Simulation summary

PBE gives MnTe (space group Cmcm) (+2.4% strain along the [010] axis, no transverse cell relaxation) a density of states N(E) averaged over approximately E_F ± 0.4 eV of 0.505 states/eV per atom and a maximum local spin moment of 4.226 Bohr magnetons. Measurements on unstrained MnTe (NiAs type, P63/mmc) find an ordered moment of 5 μB (for Mn). PBE gives Sr3Fe4Pb4 (space group Immm) a magnetic moment per atom of 1.05 μ_B/atom. SevenNet-l3i5+D3(BJ) (machine-learned potential) predicts that YAlO3 (space group R32) has a lowest ω_opt(Γ) (< 0 if imaginary) of 130.0 cm-1. PBEsol gives Lu2ScAlO6 (space group P4/mmm) a cell volume per atom of 11.0 A^3/atom. PBEsol gives Zn3GeO4 (space group Cm) (pressurized to 8 GPa) a cell volume per atom of 11.8 A^3/atom. r2SCAN predicts that B4P2AsSb (space group Cm) has a G_Hill of 133.2 GPa, a modulus of elasticity (Hill average) of 303.6 GPa, a Poisson's ratio (Hill) of 0.140, a theoretical Vickers hardness (H_v, empirical model) of 20.11 GPa and a v_L (polycrystal) of 8.336 km/s. PBE gives YSc2In2N5 (space group Imm2) (-1% uniaxial strain along [100]) a conduction-band effective mass of 0.28 m_0. PBEsol gives HfZrO3Te (space group Pmm2) (remark: without LO-TO splitting) a highest optical phonon frequency at Γ of 614 cm-1. PBEsol gives NbN (space group P63mc) (remark: doubtful: it includes the strain energy of another functional's geometry) a formation energy from the elements of -0.91 eV per atom. Experimentally, NbN (phase not stated) has a formation enthalpy of -56.2 kcal/mol (298 K). PBE predicts that rock-salt CsCl (space group Fm-3m) (pressurized to 2 GPa) has a cell volume per atom of 39.2 A^3/atom. Experimentally, CsCl (Fm-3m) at ambient pressure has a volume of 43.24 Å³/atom (diffraction). PBE+D3 gives Na6CdI8 (space group Fm-3m) (remark: without LO-TO splitting) a highest optical phonon frequency at Γ of 216 cm-1. PBE predicts that Pb3S2Se (space group I4/mmm) has a calculated min. direct gap of 0.434 eV.